Simulation summary

Formula & Space group & Case & Method & Remark & Result & expt. \\
\hline
MnGa2Se4 & I-4 & spins up-down-up-down & r2SCAN meta-GGA & - & largest local magnetic moment (spin contribution) 4.232 Bohr magnetons; E − E(FM start) -6.045 meV per Mn atom & MnGa2Se4 (I-4): ordered moment = 4.8 μB (for Mn, neutron powder diffraction at 4.2 and 3 K) \\
Nb3VO8 & No. 47 & - & MACE-MPA-0 (machine-learned potential) & - & volume per atom 12.0 Å³ per atom & - \\
In2AlAs3 & No. 44 & - & GGA-PBEsol & - & lowest optical phonon frequency at Γ (imaginary shown as negative) 50.19 cm^-1 & - \\
BaMn2Ge2 & No. 139 & ferromagnetic & rVV10 & doubtful: it includes the strain energy of another functional's geometry & formation energy from the elements -0.21 eV atom⁻¹ & - \\
stannite-type Cu2HgSnSe4 & - & +2.4% (001) biaxial strain, out-of-plane dimension fixed & r2SCAN meta-GGA & - & strain energy 10.31 meV/atom; avg. in-plane stress (+ = tension) 2.760 GPa & - \\
SrTaSb2 & No. 166 & - & r2SCAN meta-GGA & - & mass per unit volume 7.554 g/cc; average nearest-neighbor distance 2.959 Å; a 4.123 Å; unit cell dimension c 22.94 Å; average nearest-neighbor distance at the 6-coordinate Ta site 2.855 Å & - \\
LuScC3N6 & Cm & - & vdW-DF-cx & doubtful & harmonic average of the effective mass of holes over crystal directions 1.302 m_e & - \\
MgHg3SeTe3 & R3m & - & B1WC & - & calculated VBM–CBM gap 0.45 eV & - \\
ZnO & No. 156 & +3.6% (0001) biaxial strain, out-of-plane dimension fixed & M08-HX & - & calculated direct gap Eg,dir 5.633 eV; median ħω of optical transitions 13.87 eV & unstrained ZnO (P63mc): band gap = 3.37 eV (powder, 10 K, photoluminescence) \\
RuNi3Al4 & No. 123 & - & N12-SX & - & calculated VBM–CBM gap 0.00 eV & - \\
FeCN2 & No. 63 & - & GGA-PBEsol & - & volume per atom 9.7 Å³ per atom & FeCN2 (P63/mmc): volume = 10.87 Å³/atom (293 K, diffraction) \\
Ni2CdZn2Se5 & No. 119 & - & PET-OMat-S (machine-learned potential) & - & polycrystalline shear modulus in the Voigt-Reuss-Hill approximation 16.52 GPa; E_Hill 45.48 GPa; elastic tensor component C11 97.89 GPa; elastic tensor component C12 39.57 GPa; elastic tensor component C13 52.06 GPa; elastic tensor component C33 73.18 GPa & - \\
V2Se3 & C2/m & -1.6% uniaxial strain along [010] & r²SCAN+D3(BJ) & - & strain energy 2.873 meV/atom; uniaxial tensile stress (negative in compression) -2.959 GPa & - \\
La2O2Te & No. 139 & - & HISS & - & calculated direct gap Eg,dir 3.409 eV & - \\
MnPt4Ni3 & No. 139 & - & GGA-PBEsol & - & DOS near EF (about ±0.2 eV) 1.389 states/eV per atom; spin polarization near EF -1.92 %; largest local magnetic moment (spin contribution) 3.248 Bohr magnetons & - \\
TaNbPt4 & No. 164 & - & HSE06 hybrid DFT & - & formation energy from the elements -0.30 eV atom⁻¹ & - \\
GaAl3N4 & No. 215 & - & HSE06@PBE & - & calculated direct gap Eg,dir 4.683 eV & Al0.75Ga0.25N (alloy, wurtzite, P63mc): band gap = 5.25 eV (film, 300 K, deep-UV photoluminescence) \\
BaCrF6 & No. 225 & 120° spin spiral & HSE06 hybrid DFT & doubtful & calculated VBM–CBM gap 3.28 eV & - \\
SnPt3S8 & No. 12 & - & r²SCAN+rVV10 & - & mass per unit volume 6.664 g/cc; average nearest-neighbor distance 2.407 Å; a 22.46 Å; lattice parameter b 3.578 Å; unit cell dimension c 6.189 Å; lattice parameter β (conventional cell) 105.8 deg & - \\
LaNi7O12 & Im-3 & - & GGA-PBEsol & doubtful & formation energy from the elements -1.21 eV atom⁻¹ & - \\
TaPt6Sn & P4/mmm & - & HSE06 hybrid DFT & - & volume per atom 15.9 Å³ per atom & - \\
Rb4RuO4 & C2/m & - & DFT-LDA & - & largest local magnetic moment (spin contribution) 1.213 Bohr magnetons & - \\
Cd2Ge3O8 & No. 12 & uniaxial strain ε = +2.4% along [100] & LAK & - & calculated direct gap Eg,dir 2.578 eV & - \\
Zn3Hg2S4Se & No. 119 & - & r²SCAN-L & doubtful: it includes the strain energy of another functional's geometry & formation energy from the elements -0.60 eV atom⁻¹ & - \\
Hf5Co & No. 65 & constrained to the Nb5Co lattice & HSE06 hybrid DFT & - & DOS near EF (about ±0.2 eV) 0.673 states/eV per atom & - \\
CaPdSi & No. 14 & - & GGA-PBEsol & - & Debye temperature ΘD from the average sound velocity 336.2 K & - \\
RuIr2Co & Pmmm & spins parallel & DFT-LDA & - & calculated VBM–CBM gap 0.00 eV & - \\
LaRu2CP & Cmcm & - & GGA-PBEsol & - & DOS near EF (about ±0.2 eV) 0.350 states/eV per atom & - \\
cubic Mn3Ga & No. 225 & - & GGA-PBEsol & - & a 5.725 Å; mass per unit volume 8.304 g/cc; average nearest-neighbor distance 2.479 Å; shortest center-to-vertex distance in the Ga coordination polyhedron 2.479 Å; distance from Ga to its farthest first-shell neighbor 2.479 Å & Mn3Ga (D0_3, Fm-3m): a = 5.91 Å (cubic, out-of-plane parameter, film on V (001)); Mn3Ga (tetragonal, I4/mmm): density = 7184 kg/m³ (300 K, from X-ray cell) \\
Mn2Co4AlGe & No. 166 & - & PET-OMat-S (machine-learned potential) & without LO-TO splitting & ω_max(Γ) 342 cm^-1 & - \\
BaMgZn2 & No. 160 & +2% strain along [0001], no Poisson relaxation & r2SCAN meta-GGA & - & DOS near EF (about ±0.2 eV) 0.704 states/eV per atom; mean Fermi velocity ⟨vF⟩ 4.209 10⁵ m/s; strain energy 1.737 meV/atom; uniaxial tensile stress (negative in compression) 0.942 GPa & - \\
Au3Ni4In2 & No. 12 & (001) biaxial strain, ε = -1% & r2SCAN meta-GGA & - & distance from In to its farthest first-shell neighbor 2.933 Å; lattice strain Δd/d0 of the (001) planes 1.158 % & - \\